DFT results

cubic CaPtGe in P2$_{1}$3, No. 198 by SevenNet-l3i5 (machine-learned potential) => volume 23.0 Å³/atom; vs expt.: CaPtGe (Pnma): volume = 19.59 Å³/atom (diffraction)
monoclinic HfTiBr$_{5}$I in Cm, No. 8 by r2SCAN+D3(BJ) => volume 32.2 Å³/atom
CoNi3Cu2 in P-3m1 by EAM (force field) => volume 11.2 Å³/atom
orthorhombic La$_{2}$Cu$_{4}$As$_{2}$P in C222$_{1}$, No. 20 by DFT (r2SCAN) => volume 19.1 Å³/atom